Computed values

DFT-PBEsol gives Bi3SbO2S4 in Cm (remark: without LO-TO splitting) a highest-frequency Γ mode without LO–TO splitting of 488 1/cm. hybrid DFT (HSE06) predicts that Cd2InTlF4Cl2 in I4mm has a calculated energy gap of 2.4 eV. HISS gives Cd2SeTe in P3m1 a V/N of 32 Å3/atom. DFT (r2SCAN) predicts that SnCa8GeP2 in I4/mmm (at 1 GPa) has a lowest Γ-point phonon frequency excluding acoustic modes (imaginary reported as negative) of 78.71 1/cm. DFT (r2SCAN) predicts that MoCs2OCl5 in I4mm has a magnetization M of 0.1 μB/atom. Experimentally, Cd0.25Zn0.75S (alloy, P63mc) has a band gap of 3.2 eV (film, optical absorption). HSE12+SOC predicts that Zn3CdS4 in P-4m2 has a calculated minimum vertical band gap of 3.164 eV. PET-OMAD-S (machine-learned potential) gives CaLa2CSn in P4/mmm a V/N of 26 Å3/atom. DFT-PBEsol gives Al5As3Se3 in Pmm2 a V/N of 24 Å3/atom. GW (G0W0 from r2SCAN) predicts that PtNa2Se2 in Cmc21 has a calculated energy gap of 2.1 eV. HSE06+D3 gives TiP2O6F2 in P-3m1 ((0001) biaxial strain, ε = -0.75%) a lattice parameter along the a axis of 5.178 Å, a theoretical density of 2.864 g/cm3, a ⟨dNN⟩ of 1.543 Å, a shortest bond length from P to its first coordination sphere of 1.497 Å, a longest center-to-vertex distance in the P coordination polyhedron of 1.541 Å and an ε⊥ (normal to the (0001) plane) of 1.213 %. DFT (r2SCAN) predicts that PtBaGe3 in I4mm has a bulk resistivity × MFP, c direction of 22.26 10⁻¹⁶ Ω m². DFT-PBEsol predicts that Nb2ScSi in P4/mmm has a V/N of 17 Å3/atom. HSE12s gives YLaSeS in R3m a calculated energy gap of 0.0 eV. SevenNet-0 (machine-learned potential) gives YAu5 in F-43m a Voigt–Reuss–Hill shear modulus of 18.03 GPa, a VRH-averaged elastic modulus E of 51.45 GPa, a single-crystal elastic constant C11 of 130.2 GPa, a single-crystal elastic constant C12 of 109.9 GPa, a single-crystal elastic constant C44 of 26.53 GPa and a ν_VRH of 0.426. hybrid DFT (HSE06) predicts that RhTaGe in F-43m has a calculated energy gap of 1.7 eV. r2SCANh gives SrHN in I4mm a calculated energy gap of 3.0 eV. DFT-PBEsol predicts that Al2Sc3YN6 in P2/m (remark: doubtful: the gap is so narrow that the bands may be inverted) has a harmonic average of the effective mass of holes over crystal directions of 0.279 mₑ. In the lab, unstrained CdTe (F-43m) shows a volume of 34.01 Å³/atom (diffraction). DFT (r2SCAN) predicts that zincblende cadmium telluride ((110) biaxial strain, ε = +1%) has a V/N of 36 Å3/atom. DFT-PBEsol gives Zn2IrSc in I4/mmm a K0 of 149 GPa. DFT (r2SCAN) predicts that Pd2CaSiAs in I4mm has a bulk resistivity × MFP, c direction of 10.06 10⁻¹⁶ Ω m². SOGGA gives dititanium nitride in R-3m (cell parameters taken from Mo2N) a bulk resistivity × MFP, basal plane of 9.017 10⁻¹⁶ Ω m² and a bulk resistivity × MFP, c direction of 7.369 10⁻¹⁶ Ω m². DFT-PBEsol predicts that CdLi2Br4 in P-42m (remark: without LO-TO splitting) has a highest-frequency Γ mode without LO–TO splitting of 332 1/cm. AK13 gives InKCl4 in I-4 a harmonic average of the effective mass of holes over crystal directions of 2.486 mₑ. MN15-L gives GaTiSi in Cmcm a density of states within about 0.2 eV of the Fermi energy of 0.467 states/eV per atom. DFT-PBEsol gives GaAl3P2As2 in Amm2 (uniaxial strain ε = +0.8% along [100]) (remark: doubtful) a static εr of 12. mBEEF predicts that TiGeO4 in I-4m2 has a V/N of 11 Å3/atom. DFT-PBEsol predicts that PdNa2H6 in Fm-3m (uniaxial strain ε = +1% along [001]) has a static εr of 8. hybrid DFT (HSE06) gives Al2Cu2SeS3 in C2 a calculated energy gap of 2.9 eV. DFT (r2SCAN) gives K2FrI2Cl in Cm a V/N of 45 Å3/atom. BLYP predicts that Ga2Au2YSr in P-3m1 has a density of states within about 0.2 eV of the Fermi energy of 0.567 states/eV per atom. r2SCAN+rVV10 predicts that Zn4CuNi2 in I4/mmm has a V/N of 13 Å3/atom. DFT (r2SCAN) predicts that Au2RbCsF8 in Imm2 (remark: without LO-TO splitting) has a highest-frequency Γ mode without LO–TO splitting of 590 1/cm.